Calculated properties

With SevenNet-l3i5 (machine-learned potential), we obtain for BaB2HfO6 (R-3c, no. 167) a formation energy of -3.00 eV per atom. With LDA, we obtain for Pt6InSi (P4/mmm, no. 123) (remark: doubtful: it includes the strain energy of another functional's geometry) a formation energy of -0.38 eV per atom. With PBEsol, we obtain for AgF2 (P21/c, no. 14) (+1% biaxial strain in (001), no Poisson relaxation) a lowest optical phonon at the zone centre (negative if imaginary) of 62.43 cm⁻¹. Calculations on Mg6Ti2NbPb3 (C2/m) with OFR2 yield a density of states within about 0.4 eV of the Fermi level of 0.645 states/eV per atom and an energy of mixing from Mg2TiPb and Mg2NbPb in the P4/mmm structure of -0.746 meV/atom. Calculations on Mg2BiN3 (Cmc21, no. 36) with AM05 (remark: doubtful) yield a mean electronic relative permittivity of 8.221 and a long-wavelength refractive index (mean over directions) of 2.867. With PET-MAD-S 1.6+D3(BJ) (machine-learned potential), we obtain for Fr2CuAgTiS4 (C222, no. 21) a volume of 27.1 Å³ per atom. With PBEsol, we obtain for MgTa2O6 (C2/m) a bulk modulus of 117 GPa. Measurements on MgTa2O6 (P42/mnm) find a bulk modulus of 205.8 GPa (powder, high-pressure synchrotron X-ray diffraction). With BEEF-vdW, we obtain for HfZrMoAu (F-43m, no. 216) an elastic Debye temperature of 257.9 K. With PBEsol, we obtain for MnSn4 (Fmmm, no. 69) a net magnetic moment of 0.00 μB per atom. With rVV10, we obtain for MoP (P-6m2, no. 187) (uniaxial strain ∥ [1-100]: +2.4%, transverse dimensions constant) (remark: without LO-TO splitting) a highest zone-center phonon frequency of 378 cm⁻¹. In experiments on unstrained MoP (P-6m2), the highest zone-centre phonon is 409 cm⁻¹ (single crystal, Raman at room temperature). With PET-OMat-S (machine-learned potential), we obtain for AuCu2AsTe4 (I-42m, no. 121) (remark: without LO-TO splitting) a highest zone-center phonon frequency of 178 cm⁻¹. With PBEsol, we obtain for BaLaIr2Ge6 (Amm2, no. 38) a volume of 20.1 Å³ per atom. Calculations on Cu2GaAlO2Se2 (C2, no. 5) with MACE-MPA-0 (machine-learned potential) yield a formation energy of -1.01 eV per atom. With r2SCAN, we obtain for IrPtGeSi (Pmn21, no. 31) a volume of 15.2 Å³ per atom. Calculations on KLiCu2Se2 (C2/m) with HSE06 yield a density of 4.603 g/cm³, a mean distance to the nearest neighbour of 2.641 Å and a mean distance from Li to its 12 nearest neighbours of 2.799 Å. Calculations on PtPbF6 (R-3) with PET-MAD-S 1.6 (machine-learned potential) (remark: without LO-TO splitting) yield a highest zone-center phonon frequency of 579 cm⁻¹. Calculations on Sr2MnO2Cl2 (I4/mmm, no. 139) (under uniaxial strain of -1.6% in the [001] direction) with PBEsol yield a lowest optical phonon at the zone centre (negative if imaginary) of 87.34 cm⁻¹. Calculations on L21 ScCo2Sn (15 GPa) with PBEsol yield a lowest optical phonon at the zone centre (negative if imaginary) of 219.6 cm⁻¹. With PBEsol+SOC, we obtain for L12 TaCo3 a density of states within about 0.4 eV of the Fermi level of 1.097 states/eV per atom. Calculations on K2VCl3F (Immm) with PET-OMat-S (machine-learned potential) (remark: not the ground state) yield a bulk modulus of 27 GPa. With vdW-DF-cx, we obtain for Sc2NiZn (Cmmm) a density of states within about 0.4 eV of the Fermi level of 0.708 states/eV per atom. Calculations on Ta2V2Si4SbP3 (I4mm, no. 107) with SevenNet-0 (machine-learned potential) yield an elastic Debye temperature of 339.6 K. With r2SCAN-L, we obtain for ZrTiBr8 (P2, no. 3) (remark: doubtful) a mean electron effective mass of 5.26 electron masses. With optB86b-vdW, we obtain for InPO2 (R-3m, no. 166) a volume of 14.1 Å³ per atom.